Crystal & Symmetry & Case & measured & Method & Result \\
\hline
rock-salt SnAs & Fm-3m & at 4 GPa & SnAs (rock salt, Fm-3m) at ambient pressure: a = 5.7 Å & PBEsol & lattice constant a 5.624 Å; density 7.232 g/cm³; mean distance to the nearest neighbour 2.812 Å; shortest distance from Sn to its first shell of neighbours 2.812 Å; longest distance from Sn to its first shell of neighbours 2.812 Å; change in volume -4.751 % \\
PbHgSeTe & R3m, #160 & - & - & r²SCAN & lattice constant a 4.423 Å; lattice constant c 21.25 Å; density 8.500 g/cm³; mean distance to the nearest neighbour 2.914 Å; shortest distance from Hg to its first shell of neighbours 2.872 Å; longest distance from Hg to its first shell of neighbours 3.230 Å \\
NiTiO$_3$ & R3c, #161 & - & NiTiO3 (R-3): density = 5.08 g/cm³; NiTiO3 (R3c): a = 5.039, c = 13.84 Å (film, high-resolution X-ray diffraction) & r²SCAN & lattice constant a 5.004 Å; lattice constant c 13.84 Å; density 5.130 g/cm³; mean distance to the nearest neighbour 1.896 Å \\
NiSi$_2$ & Fm$\bar{3}$m, #225 & uniaxially strained by -1% along [111] & unstrained NiSi2 (cubic, Fm-3m): a = 5.416 Å, density = 4.8 g/cm³ (calculated from X-ray lattice constants) & PBE & lattice constant a 5.436 Å; density 4.751 g/cm³; mean distance to the nearest neighbour 2.343 Å; shortest distance from Si to its first shell of neighbours 2.343 Å; longest distance from Si to its first shell of neighbours 2.357 Å; mean transverse strain 0.295 % \\
WGeSi & I4mm & -3% biaxial strain in the (001) plane & - & PBEsol & lattice constant a 3.159 Å; lattice constant c 8.139 Å; density 11.63 g/cm³; mean distance to the nearest neighbour 2.595 Å; shortest distance from Ge to its first shell of neighbours 2.630 Å; longest distance from Ge to its first shell of neighbours 2.682 Å \\
Zr$_3$Al$_3$C$_5$ & P6$_3$/mmc, #194 & - & a = 3.347, c = 27.642 Å (powder, X-ray diffraction), density = 5.02 g/cm³ (ceramic) & r²SCAN & lattice constant a 3.348 Å; lattice constant c 27.64 Å; density 5.132 g/cm³; mean distance to the nearest neighbour 2.143 Å; shortest distance from Zr to its first shell of neighbours 2.304 Å; longest distance from Zr to its first shell of neighbours 2.493 Å \\
NiAl$_6$ & R$\bar{3}$m, #166 & - & - & PBEsol & lattice constant a 2.815 Å; lattice constant c 46.04 Å; density 3.478 g/cm³; mean distance to the nearest neighbour 2.659 Å; shortest distance from Al to its first shell of neighbours 2.450 Å; longest distance from Al to its first shell of neighbours 2.874 Å \\
TaWCo$_6$ & P$\bar{6}$m2, #187 & -1.2% (11$\bar{2}$0) biaxial strain & - & PBEsol & lattice constant a 5.032 Å; lattice constant c 4.016 Å; density 13.40 g/cm³; mean distance to the nearest neighbour 2.437 Å; shortest distance from Ta to its first shell of neighbours 2.514 Å; longest distance from Ta to its first shell of neighbours 2.558 Å \\
paraelectric LiNbO$_3$ & R$\bar{3}$c, #167 & +3% (0001) biaxial strain & unstrained LiNbO3 (R-3c): a = 5.138, c = 13.499 Å (diffraction); unstrained LiNbO3 (trigonal 3m, R3c): density = 4.64 g/cm³ (single crystal) & LDA & lattice constant a 5.284 Å; lattice constant c 13.26 Å; density 4.593 g/cm³; mean distance to the nearest neighbour 1.990 Å; shortest distance from O to its first shell of neighbours 1.979 Å; longest distance from O to its first shell of neighbours 2.034 Å \\
ordered Ga$_{0.75}$Al$_{0.125}$In$_{0.125}$P & Pm, #6 & uniaxially strained by -0.8% along [010] & - & PBE & lattice constant a 6.822 Å; lattice constant b 3.902 Å; lattice constant c 13.06 Å; density 3.917 g/cm³; mean distance to the nearest neighbour 2.386 Å; shortest distance from In to its first shell of neighbours 2.502 Å \\
Sc$_4$SiO$_8$ & C2/m, #12 & at 1.5 gigapascals & - & r²SCAN & lattice constant a 12.64 Å; lattice constant b 3.072 Å; lattice constant c 9.423 Å; density 3.796 g/cm³; mean distance to the nearest neighbour 1.915 Å; mean distance from the Sc site to its first shell of neighbours 2.117 Å \\
ordered Ta$_{1.5}$Nb$_{0.5}$O$_5$ & Pm, #6 & uniaxially strained by +1% along [001] & - & PBE & lattice constant a 6.838 Å; lattice constant b 3.883 Å; lattice constant c 7.813 Å; density 6.655 g/cm³; mean distance to the nearest neighbour 1.943 Å; shortest distance from O to its first shell of neighbours 1.870 Å \\
Al$_6$P$_2$As$_3$Sb & Cm, #8 & uniaxially strained by +0.8% along [001] & - & PBE & lattice constant a 6.994 Å; lattice constant b 12.11 Å; lattice constant c 6.703 Å; density 3.335 g/cm³; mean distance to the nearest neighbour 2.451 Å; shortest distance from P to its first shell of neighbours 2.411 Å \\
Cs6OCl4 & R-3c & +1% biaxial strain in the (0001) plane & unstrained Cs6OCl4 (R-3c): a = 13.247, c = 16.58 Å (diffraction) & PBE & lattice constant a 13.71 Å; lattice constant c 16.86 Å; density 3.466 g/cm³; mean distance to the nearest neighbour 3.140 Å; shortest distance from Cl to its first shell of neighbours 3.470 Å; longest distance from Cl to its first shell of neighbours 3.931 Å \\
bayerite (H$_3$AlO$_3$) & - & - & H3AlO3 (phase not stated): density = 2.42 g/cm³ (298 K, monoclinic) & PBE+D3(BJ) & lattice constant a 4.734 Å; lattice constant b 8.659 Å; lattice constant c 5.063 Å; density 2.572 g/cm³; mean distance to the nearest neighbour 1.111 Å; β of the conventional cell 103.9 ° \\
Ca$_2$ZnO$_2$Cl$_2$ & I4/mmm, #139 & at 15 gigapascals & - & PBEsol & lattice constant a 3.815 Å; lattice constant c 13.38 Å; density 4.238 g/cm³; mean distance to the nearest neighbour 2.221 Å; shortest distance from Zn to its first shell of neighbours 1.907 Å; longest distance from Zn to its first shell of neighbours 1.907 Å \\
AlBNAs & P$\bar{6}$m2, #187 & - & - & PBE+D3(BJ) & lattice constant a 3.257 Å; lattice constant c 6.611 Å; density 3.465 g/cm³; mean distance to the nearest neighbour 1.880 Å \\
YInGa$_2$O$_6$ & Cm, #8 & uniaxially strained by +2.4% along [100] & - & PBE & lattice constant a 12.69 Å; lattice constant b 3.356 Å; lattice constant c 6.110 Å; density 5.646 g/cm³; mean distance to the nearest neighbour 1.977 Å; shortest distance from Ga to its first shell of neighbours 1.861 Å \\
In$_5$GaN$_6$ & Cm, #8 & - & - & PBEsol & lattice constant a 12.77 Å; lattice constant b 3.466 Å; lattice constant c 8.233 Å; density 6.862 g/cm³; mean distance to the nearest neighbour 2.080 Å; β of the conventional cell 104.9 ° \\
SnC$_3$Si & R3m, #160 & at 4 gigapascals & - & LDA & lattice constant a 3.166 Å; lattice constant c 38.96 Å; density 5.386 g/cm³; mean distance to the nearest neighbour 1.839 Å; shortest distance from Si to its first shell of neighbours 1.818 Å; longest distance from Si to its first shell of neighbours 1.935 Å \\
GeSiO4 & P21 & +0.8% biaxial strain in the (001) plane & - & PBEsol & lattice constant a 5.039 Å; lattice constant b 5.077 Å; lattice constant c 7.033 Å; density 3.040 g/cm³; mean distance to the nearest neighbour 1.665 Å; shortest distance from Ge to its first shell of neighbours 1.741 Å \\
RbCuAlN$_2$ & P$\bar{4}$m2, #115 & +1% (001) biaxial strain & - & PBE & lattice constant a 3.721 Å; lattice constant c 6.319 Å; density 3.871 g/cm³; mean distance to the nearest neighbour 2.208 Å; shortest distance from Cu to its first shell of neighbours 1.989 Å; longest distance from Cu to its first shell of neighbours 1.989 Å \\
InAl$_2$P$_3$ & P3m1, #156 & - & - & PBEsol & lattice constant a 3.962 Å; lattice constant c 9.718 Å; density 3.290 g/cm³; mean distance to the nearest neighbour 2.390 Å \\
trigonal GeSb$_4$Te$_7$ & - & +2% (0001) biaxial strain & unstrained GeSb4Te7 (hexagonal, P-3m1): a = 4.21, c = 23.65 Å; unstrained GeSb4Te7 (trigonal, P-3m1): density = 6.503 g/cm³ (calculated from lattice parameters) & rev-vdW-DF2 & lattice constant a 4.396 Å; lattice constant c 23.09 Å; density 6.242 g/cm³; mean distance to the nearest neighbour 3.056 Å; shortest distance from Sb to its first shell of neighbours 3.046 Å; longest distance from Sb to its first shell of neighbours 3.213 Å \\
RbLaTa2O7 & P4/mmm & +2% biaxial strain in the (110) plane & unstrained RbLaTa2O7 (tetragonal layered perovskite, P4/mmm): a = 3.881, c = 11.121 Å (powder, X-ray diffraction) & r²SCAN & lattice constant a 3.898 Å; lattice constant c 11.47 Å; density 6.657 g/cm³; mean distance to the nearest neighbour 2.120 Å; shortest distance from Ta to its first shell of neighbours 1.793 Å; longest distance from Ta to its first shell of neighbours 1.996 Å \\
HfZrNbN$_3$ & P3m1, #156 & uniaxially strained by +4.5% along [0001] & - & PBEsol & lattice constant a 3.118 Å; lattice constant c 8.111 Å; density 9.836 g/cm³; mean distance to the nearest neighbour 2.234 Å; shortest distance from N to its first shell of neighbours 2.223 Å; longest distance from N to its first shell of neighbours 2.304 Å \\
KF & Fm$\bar{3}$m, #225 & +2.4% (111) biaxial strain & unstrained KF (Fm-3m): a = 5.35 Å (experimental value quoted from Bührer); unstrained KF (NaCl type, Fm-3m): density = 2.481 g/cm³ (293 K) & PBE & lattice constant a 5.471 Å; density 2.359 g/cm³; mean distance to the nearest neighbour 2.736 Å; shortest distance from K to its first shell of neighbours 2.736 Å; longest distance from K to its first shell of neighbours 2.736 Å; strain normal to the (111) plane -2.102 % \\
ordered Sc$_{0.75}$In$_{0.25}$N & R$\bar{3}$m, #166 & - & - & PBEsol & lattice constant a 3.207 Å; lattice constant c 31.10 Å; density 5.499 g/cm³; mean distance to the nearest neighbour 2.246 Å \\
trigonal Te & - & -2.25% (0001) biaxial strain & unstrained Te (hexagonal (trigonal symmetry), P3121): density = 6.24 g/cm³ (298 K); unstrained Te (hexagonal, P3121): a = 4.457, c = 5.927 Å & PBE+D3(BJ) & lattice constant a 4.213 Å; lattice constant c 6.079 Å; density 6.803 g/cm³; mean distance to the nearest neighbour 2.926 Å; shortest distance from Te to its first shell of neighbours 2.926 Å; longest distance from Te to its first shell of neighbours 2.926 Å \\
Hf3ZrS3Se5 & P3m1 & +1.2% biaxial strain in the (0001) plane & - & PBE+D3(BJ) & lattice constant a 3.722 Å; lattice constant c 23.68 Å; density 6.534 g/cm³; mean distance to the nearest neighbour 2.615 Å; shortest distance from Se to its first shell of neighbours 2.682 Å; longest distance from Se to its first shell of neighbours 2.683 Å \\
Ba$_2$TiSnO$_6$ & Fm$\bar{3}$m, #225 & - & - & PBEsol & lattice constant a 8.103 Å; density 6.707 g/cm³; mean distance to the nearest neighbour 2.164 Å; shortest distance from Ti to its first shell of neighbours 1.977 Å; longest distance from Ti to its first shell of neighbours 1.977 Å \\
CdGeSb2Te5 & P3m1 & -2% biaxial strain in the (0001) plane & - & rev-vdW-DF2 & lattice constant a 4.234 Å; lattice constant c 17.26 Å; density 6.610 g/cm³; mean distance to the nearest neighbour 2.996 Å; shortest distance from Cd to its first shell of neighbours 3.004 Å; longest distance from Cd to its first shell of neighbours 3.020 Å \\